crystal & space group & system & method & remark & result & measured \\
\hline
orthorhombic ordered Sc0.25In0.5Ga0.25N & #65 & +2.25% strain applied along the [001] axis & DFT-PBE & - & energy relative to the unstrained cell 3.121 meV/atom; uniaxial stress, positive in tension 3.810 GPa & - \\
orthorhombic HfWO5 (hafnium tungsten oxide) & #26 & with the lattice vectors of TiWO5 & WC & - & hole mass (harmonic mean over directions) 4.017 m_e & - \\
orthorhombic Bi1 Ca1 P1 Zn2 & #47 & - & DFT-PBE & - & energy of formation -0.4 eV/atom & - \\
cubic C3 N1 Zr4 & #221 & - & PET-MAD-S 1.6 (machine-learned potential) & - & energy of formation -1.3 eV/atom & - \\
AsAlN2 & P3m1 & - & PET-OMat-S+D3(BJ) (machine-learned potential) & - & volume 14 Å³/atom & - \\
trigonal K1 Na1 O4 Se1 & #164 & - & DFT-PBEsol & - & lattice constant a 5.775 Å; lattice constant c 7.378 Å; density 3.196 g/cm³; mean distance to the nearest neighbour 1.902 Å & - \\
InTe & C2/m & +0.75% biaxial strain in the (001) plane & PBE+D3 & doubtful: it relaxed to a cell whose proportions differ from the given one's by over 8% & energy relative to the unstrained cell 0.562 meV/atom; mean in-plane stress, positive in tension 0.346 GPa & - \\
trigonal ordered Hf0.5Ti0.5S0.5Se1.5 & #156 & - & PBE+D3(BJ) & doubtful & density of states within about 0.2 eV of the Fermi level 0.186 states/eV per atom & - \\
hexagonal ordered InSe0.5S0.5 & #187 & - & PBE+D3(BJ) & - & energy of formation -0.5 eV/atom & - \\
hexagonal intermetallic Mn6IrAu & #187 & - & PW91 & - & energy of formation 0.0 eV/atom & - \\
trigonal SrAl2Si2 (strontium aluminum silicide) & #164 & - & PW91 & - & density of states within about 0.2 eV of the Fermi level 0.130 states/eV per atom & - \\
orthorhombic Br2 H1 K1 Mg1 & #47 & with the lattice vectors of RbMgHBr2 & DFT-PBEsol & - & lowest optical phonon at the zone centre (negative if imaginary) 64.95 cm⁻¹; mean electronic relative permittivity 3.333; long-wavelength refractive index (mean over directions) 1.826 & - \\
BiNbSe4 (bismuth niobium selenide) & - & sheet, uniaxially strained in-plane by +1.5%, normal to a shortest lattice vector, remaining dimensions unchanged & DFT (LDA) & - & mean distance to the nearest neighbour 2.614 Å; height between the outermost atoms 3.165 Å; shortest distance from Bi to its first shell of neighbours 2.842 Å; longest distance from Bi to its first shell of neighbours 2.857 Å & - \\
perovskite MgCNi3 & - & - & LDA (VWN) & - & density of states within about 0.2 eV of the Fermi level 0.868 states/eV per atom & - \\
hexagonal VMoS4 (vanadium molybdenum sulfide) & #187 & with the lattice vectors of TaMoS4 & PBE+D3(BJ) & - & net moment 0.1 μB/atom & - \\
cubic intermetallic Ag2AuSn & #216 & - & DFT-r2SCAN & - & density 11.55 g/cm³; mean distance to the nearest neighbour 2.917 Å; lattice constant a 6.736 Å; mean distance from the Ag site to its 8 nearest neighbours 2.917 Å & - \\
monoclinic Mo3 S6 Se2 Ta1 & #6 & (001) plane strained biaxially by -1% & PBE+D3(BJ) & - & lattice constant a 5.518 Å; lattice constant b 3.188 Å; lattice constant c 12.24 Å; density 6.316 g/cm³; mean distance to the nearest neighbour 2.426 Å; shortest distance from S to its first shell of neighbours 2.397 Å & - \\
SnSi4Ge5 & Imm2 & +1% biaxial strain in the (001) plane & DFT-r2SCAN & - & energy relative to the unstrained cell 1.870 meV/atom; mean in-plane stress, positive in tension 1.421 GPa & - \\
rhombohedral intermetallic NbCu & #166 & - & LAK & - & density of states within about 0.2 eV of the Fermi level 0.805 states/eV per atom; mean Fermi velocity 5.868 10⁵ m/s & - \\
tetragonal Al1 In2 P1 Sb2 & #119 & - & PET-OMAD-S (machine-learned potential) & - & elastic constant C44 32.34 GPa; Poisson's ratio (Hill average) 0.290; Vickers hardness (empirical estimate) 3.723 GPa; longitudinal speed of sound in a polycrystal 4.090 km/s; transverse speed of sound in a polycrystal 2.223 km/s; elastic Debye temperature 239.1 K & - \\
orthorhombic Cu1 O1 S1 Sr1 & #47 & - & MACE-MPA-0 (machine-learned potential) & - & volume 19 Å³/atom & - \\
NiAs-type MoN & #194 & +0.75% strain applied along the [0001] axis & SevenNet-l3i5 (machine-learned potential) & - & energy relative to the unstrained cell 0.968 meV/atom; uniaxial stress, positive in tension 4.058 GPa & - \\
MoWCrN3 & P3m1 & - & LDA (VWN) & - & density of states within about 0.2 eV of the Fermi level 0.691 states/eV per atom & - \\
D022 NbAl3 & - & - & MACE-MPA-0 (machine-learned potential) & - & volume 15 Å³/atom & - \\
rhombohedral ordered Hg0.875Zn0.125Se0.375Te0.625 & #160 & - & Stillinger-Weber (force field) & - & bulk modulus 47 GPa & - \\
orthorhombic As1 Ca1 Cd1 I1 & #25 & pressure: 1 GPa & PBE+D3(BJ) & - & volume 36 Å³/atom & - \\
rhombohedral ordered Sn0.125Ge0.625Si0.25 & #160 & pressure: 4.5 GPa & DFT-PBE & - & lattice constant a 4.012 Å; lattice constant c 39.37 Å; density 4.883 g/cm³; mean distance to the nearest neighbour 2.419 Å; shortest distance from Ge to its first shell of neighbours 2.431 Å; longest distance from Ge to its first shell of neighbours 2.617 Å & - \\
orthorhombic LiGaO2 (lithium gallium oxide) & #33 & (010) plane strained biaxially by +0.5% & DFT-PBE & - & lattice constant a 5.490 Å; lattice constant b 6.411 Å; lattice constant c 5.111 Å; density 4.012 g/cm³; mean distance to the nearest neighbour 1.902 Å; shortest distance from Li to its first shell of neighbours 1.988 Å & LiGaO2 (Pna21): a = 5.395, b = 6.367, c = 5.005 Å (diffraction, on the paper's own axes); unstrained LiGaO2 (orthorhombic, class 2mm, Pna21): density 4.19 g/cm³ \\
rhombohedral intermetallic TiTaCo8Cu2 & #160 & -2% strain applied along the [0001] axis & DFT-PBE & doubtful & net moment 0.5 μB/atom & - \\
Pb2TeSeO6 & Pm & -2% uniaxial strain along [010] & DFT-PBEsol & - & volume 16 Å³/atom & - \\
cubic intermetallic Li2Pb & #225 & - & SCAN & - & mean Fermi velocity 6.970 10⁵ m/s & - \\
orthorhombic Ba2LaCu3O7 (barium lanthanum copper oxide) & #47 & +3% strain applied along the [001] axis & DFT-PBEsol & doubtful & mean transverse strain -0.634 % & - \\